1. hexagonal LiNiGa (P-62m): PET-OMat-S (machine-learned potential) compression modulus 84 GPa
2. BaAl2 (Fd-3m): r²SCAN compression modulus 44 GPa
3. Fe3PtNi4 (P4/mmm): EAM (force field) compression modulus 170 GPa
4. β-MgPd3 (Pm-3m): CHGNet 0.3.0 (machine-learned potential) compression modulus 125 GPa
5. monoclinic RuCoSi2 (P2_1): MACE-MPA-0 (machine-learned potential) compression modulus 217 GPa
6. orthorhombic PtAg4 (Immm): SevenNet-l3i5 (machine-learned potential) compression modulus 117 GPa
7. hexagonal RbI (P6_3/mmc), P = 1 GPa, initial space group P63/mmc: PBEsol compression modulus 16 GPa [expt.: RbI (NaCl structure, Fm-3m) at ambient pressure: bulk modulus 10.5 GPa (298 K, adiabatic)]
8. monoclinic TaNS (C2/m): SevenNet-l3i5 (machine-learned potential) (remark: doubtful: it relaxed to a cell whose proportions differ from the given one's by over 8%) compression modulus 21 GPa
9. K2PtH4 (I4/mmm): MACE-MPA-0 (machine-learned potential) compression modulus 20 GPa
10. C15 CaAl2 (Fd-3m): PET-OMAD-S (machine-learned potential) compression modulus 54 GPa [expt.: bulk modulus 47 GPa]
11. Ba2TiPbO6 (Fm-3m): PBEsol compression modulus 147 GPa
12. tetragonal Ag6O2ClI (P4/mmm): MACE-MPA-0 (machine-learned potential) compression modulus 63 GPa
13. zinc-blende InP: r²SCAN compression modulus 69 GPa [expt.: bulk modulus 71 GPa (cubic)]
14. tetragonal CaFeCoBi2 (I-4m2): PET-OMat-S (machine-learned potential) compression modulus 56 GPa
15. AuCu3-type ScGa3: r2SCAN+rVV10 compression modulus 86 GPa
16. rock-salt ZrN (Fm-3m): AM05 compression modulus 270 GPa [expt.: bulk modulus 216 GPa (single crystal, from measured single-crystal elastic constants)]
17. tetragonal CuBiO2 (P4mm): MACE-MPA-0 (machine-learned potential) compression modulus 49 GPa
18. rhombohedral Hf4ZrC5 (R-3m): PET-OMAD-S (machine-learned potential) compression modulus 224 GPa
19. cubic LiPtGa2 (Fm-3m): PBEsol compression modulus 120 GPa
20. orthorhombic InBr (Cmcm): r²SCAN compression modulus 16 GPa
21. KSnAs (P63mc): PET-OMat-S (machine-learned potential) compression modulus 23 GPa
22. α-Sn (Fd-3m): LDA compression modulus 46 GPa [expt.: bulk modulus 43 GPa (diamond cubic (alpha))]
23. hexagonal Ta5P6 (P6_3/mcm): PET-OMAD-S (machine-learned potential) compression modulus 106 GPa
24. CsCl-type InRh (Pm-3m): MACE-MPA-0 (machine-learned potential) compression modulus 142 GPa